DFT results

When ZrSn₂S₂Se₄ [P3m1] is calculated with HSEsol, the calculated minimum direct energy gap is 1.566 eV. We ran HSE on Y₂BiO₂ [I4/mmm] and found that its average volume per atom is 20.1 Å³/atom. When InGa2BP3Sb [Amm2] is calculated with HSE, the ρ is 4.733 g/cc, the ⟨d_NN⟩ is 2.225 Å, the unit-cell parameter a is 3.895 Å, the unit cell dimension b is 7.818 Å, the lattice parameter c is 11.05 Å and the mean bond length at the In site for 4-fold coordination is 2.515 Å. In the lab, unstrained PbO2 (P42/mnm) shows a highest zone-centre phonon of 653 cm⁻¹ (Raman). We ran r²SCAN on α-PbO2 [Pbcn] (-1% uniaxial strain along [100]) (remark: without LO-TO splitting) and found that its highest-frequency Γ mode without LO–TO splitting is 625 1/cm. We ran GGA-PBEsol on ordered Rb₀.₅K₀.₅Sr₀.₇₅Ca₀.₂₅P [Fmm2] and found that its transverse acoustic velocity v_T in polycrystalline form is 1.834 km/s and its Debye temperature from elastic wave velocities is 187.4 K. When AgCd₂GaTe₄ [I-42m] (+0.5% (001) biaxial strain) is calculated with HSE, the calculated band-gap energy is 1.32 eV. We ran HLE17 on TaSi₃CGe₃ [Pmm2] and found that its DOS within ~0.2 eV of E_F is 0.389 states/eV per atom. When CdSnS2 [C2/m] is calculated with r²SCAN, the average volume per atom is 22.4 Å³/atom. We ran GGA-PBEsol on Ga4BAs4Sb [R3m] and found that its C44 is 37.61 GPa, its Poisson's ratio (Voigt–Reuss–Hill average) is 0.263, its empirically estimated Vickers hardness is 5.949 GPa, its longitudinal sound speed in the polycrystalline material is 4.768 km/s, its transverse acoustic velocity v_T in polycrystalline form is 2.705 km/s and its Debye temperature from elastic wave velocities is 319.9 K. We ran AM05 on Mo₃Cu [Cmmm] and found that its formation energy per atom is 0.16 eV per atom. We ran PBEsol+DMFT on PdB₂O₄ [C2/c] (at the lattice parameters of ZnB₂O₄) and found that its largest paramagnetic-state d-shell local moment at long times is 1.666 Bohr magnetons and its maximum equal-time d-shell moment is 1.746 Bohr magnetons. When Li₅Cu₃ [P4/mmm] is calculated with DFT-LDA, the DOS within ~0.2 eV of E_F is 0.371 states/eV per atom. When GaBAs₂ [P3m1] (+2.4% (0001) biaxial strain, out-of-plane dimension fixed) is calculated with HSE, the calculated band-gap energy is 0.67 eV. We ran MEAM (force field) on Co₄Mn₃Fe [Im-3m] and found that its Hill-averaged shear modulus G_H is 46.73 GPa, its E_VRH is 129.5 GPa, its ω_max(Γ) of the simulation cell is 307.1 1/cm, its mixing enthalpy with respect to Pm-3m CoFe and Pm-3m CoMn is -10.37 meV atom⁻¹, its Poisson's ratio (Voigt–Reuss–Hill average) is 0.385 and its longitudinal sound speed in the polycrystalline material is 5.497 km/s. When Zr₃MoIn₂C₂ [P3m1] is calculated with r²SCAN, the ρ is 7.463 g/cc, the ⟨d_NN⟩ is 2.452 Å, the unit-cell parameter a is 3.306 Å, the lattice parameter c is 14.65 Å and the avg. NN distance at the Mo site (3 neighbors) is 2.171 Å. When NbRuSi [I4mm] is calculated with r²SCAN, the room-temperature resistivity is 44.9 μΩ cm. When ordered CuGaSe₀.₅Te₁.₅ [C2] (-3.6% (001) biaxial strain, out-of-plane dimension fixed) is calculated with DD-r²SCANH, the calculated band-gap energy is 1.48 eV. We ran HSE on ZrAl3-type Pd₃In [I4/mmm] (+2% [001] uniaxial strain, lateral dimensions fixed) and found that its lowest optical-branch frequency at the BZ center (negative for an imaginary mode) is 94.19 1/cm. When ordered Fr₃TeSe₀.₅S₀.₅ [P3] is calculated with HSE, the average volume per atom is 50.6 Å³/atom. We ran r²SCAN on RhPt₂Ga₂ [P-3m1] (remark: without LO-TO splitting) and found that its highest-frequency Γ mode without LO–TO splitting is 229 1/cm. When Rb₂LiRhBr₆ [P-3m1] (+1% strain applied along the [11-20] axis) is calculated with r²SCAN, the average volume per atom is 30.5 Å³/atom. We ran SCAN on ScNbW₄ [F-43m] and found that its calculated band-gap energy is 0.00 eV. We ran MACE-MPA-0 (machine-learned potential) on CsAgLi₂Sn₂S₄ [Cm] (at the lattice parameters of CsKLi₂Sn₂S₄) and found that its lowest optical-branch frequency at the BZ center (negative for an imaginary mode) is 21.53 1/cm. When AsS₂ [C2/m] (at the lattice parameters of SbS₂) is calculated with B3LYP, the calculated minimum direct energy gap is 2.312 eV. When elpasolite Cs₂KScCl₆ is calculated with RS-DDH, the calculated minimum direct energy gap is 7.515 eV. We ran r²SCAN on TiCuZnGa [Pmmm] and found that its ρ is 7.231 g/cc, its ⟨d_NN⟩ is 2.675 Å, its unit-cell parameter a is 3.748 Å, its unit cell dimension b is 3.818 Å, its lattice parameter c is 3.957 Å and its avg. NN distance at the Cu site (12 neighbors) is 2.716 Å. We ran mBEEF on HfZr₂As₄ [I-42d] and found that its formation energy per atom is -0.95 eV per atom. We ran WC on NaInSnF6 [P312] (remark: without LO-TO splitting) and found that its highest-frequency Γ mode without LO–TO splitting is 501 1/cm. We ran OFR2 on TaSi₄C₅ [P3m1] and found that its DOS within ~0.2 eV of E_F is 0.269 states/eV per atom. When AuSbSe₂ [R-3m] is calculated with PET-OMat-S (machine-learned potential), the formation energy per atom is -0.06 eV per atom. We ran SCAN on Ni7Al [I4/mmm] and found that its magnetic moment per atom is 0.48 μ_B/atom. We ran r²SCAN on NiRh₄Al₅ [P4/m] and found that its formation energy per atom is -1.05 eV per atom.